Q: What does r²SCAN+rVV10 give for Zr3NbO (space group Pm-3m)?
A: The heat of formation is -1.15 eV atom⁻¹.

Task: estimate the r²SCAN+rVV10 result for Cd$_3$PCl$_3$ (space group P$\bar{3}$m1).
Answer: heat of formation -0.97 eV atom⁻¹

Task: estimate the r2SCAN result for Mg2CdSe3 (space group Cmc21).
Answer: heat of formation -1.24 eV atom⁻¹

Q: What does r²SCAN+rVV10 give for Nb$_2$CaO$_4$ (space group Pbcm)?
A: The heat of formation is -2.98 eV atom⁻¹.

Q: What does r²SCAN+rVV10 give for GeTe (space group Cmc2$_1$)?
A: The heat of formation is -0.04 eV atom⁻¹.
Experiment gives GeTe (R3m) a formation enthalpy of -49.5 kJ/mol, or -0.2565 eV/atom (powder, 298 K).

Task: estimate the r2SCAN result for InCuLa$_2$S$_5$ (space group Pnma).
Answer: heat of formation -1.70 eV atom⁻¹

Q: What does r2SCAN give for Pd$_5$Nd$_2$Ge$_2$ (space group P4/mmm)?
A: The heat of formation is -0.85 eV atom⁻¹.

Q: What does r2SCAN give for Fe3Co4 (space group I4/mmm)?
A: The heat of formation is -0.19 eV atom⁻¹.

Task: estimate the r2SCAN result for AlCo$_4$Fe$_3$ (space group P4/mmm).
Answer: heat of formation -0.31 eV atom⁻¹

Q: What does r²SCAN+rVV10 give for Ti$_2$Na$_2$Sb$_2$O (space group I4/mmm)?
A: The heat of formation is -1.26 eV atom⁻¹.

Task: estimate the r2SCAN result for Ti2NbTl (space group P4/mmm).
Answer: heat of formation -0.06 eV atom⁻¹

Task: estimate the r2SCAN result for TiHfO$_4$ (space group P2/c) (no spin).
Answer: heat of formation -3.54 eV atom⁻¹
Experimentally, TiHfO4 (orthorhombic alpha-PbO2 type, disordered, Pbcn) has a formation enthalpy of -2034 kJ/mol (powder, 298 K, oxide-melt solution calorimetry with tabulated oxide enthalpies).